compound	space group	case	theory	atomic volume [Å3/atom]	expt.
TiNi2Pt	P4/mmm	-1.5% biaxial strain in the (001) plane	DFT-PBEsol	12.3	-
rhombohedral Cd1 Pt1 Sr2	R3m	-	DFT-r2SCAN	36.3	-
tetragonal F4 K1 La1	P4/mmm	-	DFT-PBEsol	16.8	-
tetragonal Ga1 Sc5 Te4	I4/m	at 2 GPa	DFT-r2SCAN	24.2	-
monoclinic C1 Ge6 Pb5	Pm	-	HSE12	25.1	-
rhombohedral Ag8 F6 S1	R3̄	-	PET-MAD-S 1.6+D3(BJ) (machine-learned potential)	15.7	-
monoclinic Hf2 Ni1 Sb1 Ti4	Pm	-1.6% (100) biaxial strain	DFT-PBEsol	16.7	-
tetragonal In2 Y1 Zn1	P4/nmm	-	DFT-PBEsol	22.2	-
Zr4AlN5	R-3m	-	DFT-PBEsol	11.2	-
orthorhombic Al12 Ir1 Rh3	Imm2	-	CHGNet 0.3.0 (machine-learned potential)	15.5	-
orthorhombic Co4 Ni2 Ta1 Ti1	Pmm2	-	DFT-PBEsol	11.4	-
dimorphite (tetraarsenic trisulfide)	-	-	HSE06+D3	28.8	volume = 26.08 Å³/atom (diffraction)
trigonal Cd1 Hg1 S1 Se1	P3m1	-2.4% (0001) biaxial strain	DFT-r2SCAN	26.8	-
rhombohedral Nb4 Ta3	R3m	-	SevenNet-0 (machine-learned potential)	18.3	-
hexagonal Ga2 Gd1 La1 Ni4	P6̄m2	-	DFT-r2SCAN	17.4	-
trigonal Al1 Ga1 N2	P3m1	uniaxial strain ∥ [112̄0]: +2.4%	DFT-r2SCAN	11.0	-